DFT results

FeCrSe2 in P-4m2 by rev-vdW-DF2 => volume 18.7 Å^3/atom
NiCoSi4 in P4/nmm by DFT (PBEsol) => volume 12.7 Å^3/atom
Cu4SiCO6 in C2, under 8 GPa pressure by RPBE => volume 12.9 Å^3/atom
α-cristobalite GeO2 in P4_12_12, -0.5% uniaxial deformation along [110] by SevenNet-0 (machine-learned potential) => volume 15.7 Å^3/atom [measured: unstrained GeO2 (P42/mnm): volume = 9.26 Å³/atom (diffraction)]
AlGaInP3 in P3m1, -2.25% uniaxial deformation along [1-100] by PET-OMAD-S (machine-learned potential) => volume 21.7 Å^3/atom
Zn6SeTe5 in P3m1, +1% uniaxial deformation along [1-100] by DFT (PBEsol) => volume 27.1 Å^3/atom
MgZnSe2 in P3m1, +1.6% biaxial strain in the (0001) plane by PET-MAD-S 1.6 (machine-learned potential) => volume 25.1 Å^3/atom
AlN, under 5 GPa pressure by CHGNet 0.3.0+D3(BJ) (machine-learned potential) => volume 10.1 Å^3/atom [measured: AlN (P63mc) at ambient pressure: volume = 10.43 Å³/atom (diffraction)]
YLaO3 in P3m1, under 10 GPa pressure by PET-OMat-S (machine-learned potential) => volume 14.1 Å^3/atom
BiKNa2F6 in Fm-3m by PET-MAD-S 1.6 (machine-learned potential) => volume 20.7 Å^3/atom
TaMoMn4 in P63/mmc by DFT (PBE) => volume 12.8 Å^3/atom
Cd2STe in P4/mmm by r2SCAN meta-GGA => volume 24.5 Å^3/atom
Mg2Li2CO in R3m by PBE+D3(BJ) => volume 11.0 Å^3/atom
Mg4Se3S in Pm-3m by MACE-MPA-0 (machine-learned potential) => volume 20.1 Å^3/atom
Pt2CsSe3 in R-3m, under 2 GPa pressure by DFT (PBE) => volume 27.8 Å^3/atom
PtCoTi2Si2 in P2_1/m, +3.6% uniaxial deformation along [100] by DFT (PBEsol) => volume 13.8 Å^3/atom
GaInY2O6 in P-3m1 by DFT (PBEsol) => volume 14.0 Å^3/atom
Ir6Pt in R-3m, +0.5% uniaxial strain along [0001] by DFT (PBE) => volume 14.7 Å^3/atom
FeCoNi2 in F-43m, at 9 GPa by EAM (force field) => volume 10.7 Å^3/atom
Lu2ZnO4 in I4/mmm by DFT (PBEsol) => volume 11.9 Å^3/atom
TiWN2 in R-3m by DFT (PBEsol) => volume 9.6 Å^3/atom
Bi4Ni3La3 in I-43d by DFT (PBE) => volume 24.8 Å^3/atom
MgGeN2 in P3m1, -0.8% biaxial strain in the (0001) plane by DFT (PBEsol) => volume 11.8 Å^3/atom
NbLaBa2O6 in C2/m, biaxial ε_∥ = +0.75%, (010) plane by DFT (PBEsol) => volume 15.9 Å^3/atom [measured: unstrained NbLaBa2O6 (C2/m): volume = 16.10 Å³/atom (diffraction)]